rutile SnO2 (P42/mnm, no. 136), +3% (001) biaxial strain
functional: MS2
lowest optical phonon at the zone centre (negative if imaginary): 138.1 cm⁻¹

Mg2AgAu (P4/mmm, no. 123)
functional: MACE-MPA-0 (machine-learned potential)
bulk modulus: 66 GPa

MoS2, freestanding sheet, using the MoSe2 cell parameters
functional: PBEsol
mean distance to the nearest neighbour: 2.421 Å
height between the outermost atoms: 3.037 Å
mean distance from the S site to its 3 nearest neighbours: 2.421 Å

ScSbSe2Te (R3m, no. 160)
functional: MS2
theoretical band gap: 1.07 eV

SnGe (Pmma, no. 51), shear strain of +1.5% between the [100] and [010] directions
functional: PET-OMAD-S (machine-learned potential)
lowest optical phonon at the zone centre (negative if imaginary): 46.29 cm⁻¹

RuW (P4/mmm, no. 123)
functional: PBE
volume: 15.0 Å³ per atom

hcp Fe (P63/mmc)
functional: optB88-vdW
volume: 10.2 Å³ per atom
observed: Fe (Im-3m): volume = 11.78 Å³/atom (298 K, diffraction)

AlCa3N3 (P4/mmm, no. 123)
functional: optB88-vdW
remark: doubtful: it includes the strain energy of another functional's geometry
energy of formation: -1.07 eV per atom

Zr2LaNaO6 (Pmma, no. 51), +2.4% (010) biaxial strain
functional: PBE
theoretical smallest direct gap: 3.572 eV

Al2MgSiO6 (P-3m1, no. 164), -1.5% (0001) biaxial strain
functional: PBE+D3(BJ)
hole mass (harmonic mean over directions): 1.239 m_e
energy relative to the unstrained cell: 6.342 meV/atom
mean in-plane stress, positive in tension: -6.806 GPa

cristobalite-type GeO2 (P41212, no. 92), +1.2% (001) biaxial strain
functional: PBEsol
lattice constant a: 5.040 Å
lattice constant c: 7.143 Å
density: 3.830 g/cm³
mean distance to the nearest neighbour: 1.752 Å
shortest distance from O to its first shell of neighbours: 1.752 Å
longest distance from O to its first shell of neighbours: 1.756 Å
observed: unstrained GeO2 (amorphous): density = 3.629 g/cm³; unstrained GeO2 (α-cristobalite type, P41212): a = 4.99, c = 7.06 Å

CrTiC2 (R-3m, no. 166), -1.6% (11-20) biaxial strain
functional: PBEsol
strain normal to the (11-20) plane: 1.022 %

PbSi5N8 (R-3m), +3% biaxial strain in the (0001) plane
functional: PBEsol
volume: 9.9 Å³ per atom

CrHf3C2N2 (P4mm, no. 99), -1% (001) biaxial strain
functional: PBE
lattice constant a: 3.186 Å
lattice constant c: 9.010 Å
density: 11.61 g/cm³
mean distance to the nearest neighbour: 2.167 Å
shortest distance from C to its first shell of neighbours: 2.099 Å
longest distance from C to its first shell of neighbours: 2.425 Å

Tl2Te5 (I4/m, no. 87)
functional: PBEsol
energy of formation: -0.01 eV per atom

Mg2SiGeO6 (Cm)
functional: GW (G0W0@PBE)
theoretical band gap: 6.22 eV

AlN, -0.8% (10-10) biaxial strain
functional: PBE+D3(BJ)
energy relative to the unstrained cell: 1.838 meV/atom
mean in-plane stress, positive in tension: -3.256 GPa

AlGaCo2 (P4/mmm, no. 123)
functional: PET-MAD-S 1.6 (machine-learned potential)
volume: 11.4 Å³ per atom

PdIrTi2Si4 (Pm, no. 6), uniaxial strain ∥ [010]: +1.5%, transverse dimensions constant
functional: r2SCAN
density of states within about 0.2 eV of the Fermi level: 0.484 states/eV per atom
energy relative to the unstrained cell: 2.541 meV/atom
uniaxial stress, positive in tension: 3.903 GPa

Ti2NbZrO8 (C222, no. 21)
functional: LDA
remark: doubtful: the average over energy may be far from the value at the Fermi level itself, and can even change the other way
density of states within about 0.4 eV of the Fermi level: 0.366 states/eV per atom

rhombohedral TaBiBa2O6
functional: HSE06@PBE
theoretical smallest direct gap: 3.788 eV
observed: TaBiBa2O6 (R-3): band gap = 3.2 eV (film, 40 nm, optical absorption)

CuAuBr2 (P3m1, no. 156)
functional: PET-OMat-S (machine-learned potential)
volume: 26.2 Å³ per atom

CaAl2Ge2 (P-3m1), on the lattice of CaAl2Si2
functional: LDA
density of states within about 0.2 eV of the Fermi level: 0.119 states/eV per atom

SnGeTe2 (R-3m), +3.6% biaxial strain in the (0001) plane, other dimensions held
functional: PBEsol
remark: without LO-TO splitting
top optical phonon: 126 cm⁻¹